Computed values

Experiment gives TiN (Fm-3m) a shear modulus of 173 GPa (Brillouin scattering), a Young's modulus of 440 GPa, a C12 of 165 GPa (cubic) and a C44 of 163 GPa (cubic). With GGA-PBEsol, we obtain for osbornite (titanium(III) nitride) a density of states within about 0.2 eV of the Fermi level of 0.403 states/eV per atom, a mean Fermi velocity of 7.327 10⁵ m/s, a shear modulus (Hill average) of 199.4 GPa, a Young's modulus (Hill average) of 489.9 GPa, an elastic constant C12 of 131.0 GPa and an elastic constant C44 of 169.2 GPa. When unstrained NaAlTe2 (I4/mcm) is measured, c = 6.71 Å. Calculations on NaAlTe2 in I4/mcm (+4.5% uniaxial strain along [100]) with GGA-PBEsol yield a lattice constant c of 6.765 Å, a density of 4.504 g/cm³, a mean distance to the nearest neighbour of 2.817 Å, a shortest distance from Te to its first shell of neighbours of 2.647 Å and a longest distance from Te to its first shell of neighbours of 2.647 Å. With r²SCAN+D3(BJ), we obtain for hexagonal B$_4$N$_3$P in #187 (remark: doubtful: the gap is so narrow that the bands may be inverted) a mean electron effective mass of 0.04 m_e. With SCAN, we obtain for tetragonal Ge$_2$HfO$_8$Zr in #119 a mean electron effective mass of 0.52 m_e. With GGA-PBEsol, we obtain for InGaSb2 in P3m1 (+1.5% shear strain between [11-20] and [1-100]) a mean distance to the nearest neighbour of 2.695 Å, a shortest distance from In to its first shell of neighbours of 2.774 Å and a longest distance from In to its first shell of neighbours of 2.822 Å. With PBE+rVV10L, we obtain for trigonal CuPtS$_2$ in #164 a density of states within about 0.2 eV of the Fermi level of 0.495 states/eV per atom and a mean Fermi velocity of 5.228 10⁵ m/s. With optB88-vdW, we obtain for hexagonal C$_2$NbSi in #186 a calculated band gap of 0.00 eV. Calculations on InGaNAs in R3m with LDA yield a lattice constant a of 3.593 Å, a lattice constant c of 19.56 Å, a density of 6.232 g/cm³, a mean distance to the nearest neighbour of 2.218 Å, a shortest distance from As to its first shell of neighbours of 2.474 Å and a longest distance from As to its first shell of neighbours of 2.525 Å.